PBEsol predicts that the Na-Au compound NaAu2 (Fd-3m) has a V/N of 20 Å^3/atom. As measured, it has a volume of 20.16 Å³/atom (diffraction).
LDA gives C15 ZrZn2 (Fd-3m) a V/N of 16 Å^3/atom. Experimentally, ZrZn2 (Fd-3m) has a volume of 16.86 Å³/atom (diffraction).